AlN (P-6m2) / rVV10 / volume: 13 Å^3/atom [measured: AlN (P63mc): volume 10.43 Å³/atom (diffraction)]
copper dialuminide (Cmmm) / PET-OMAD-S (machine-learned potential) / volume: 14 Å^3/atom [measured: CuAl2 (I4/mcm): volume 14.96 Å³/atom (diffraction)]